{"formula": "Na2Te", "sg": "P4/nmm", "xc": "PBEsol", "volume [Å³/atom]": 29.4, "expt.": "Na2Te (Fm-3m): volume = 32.42 Å³/atom (diffraction)"}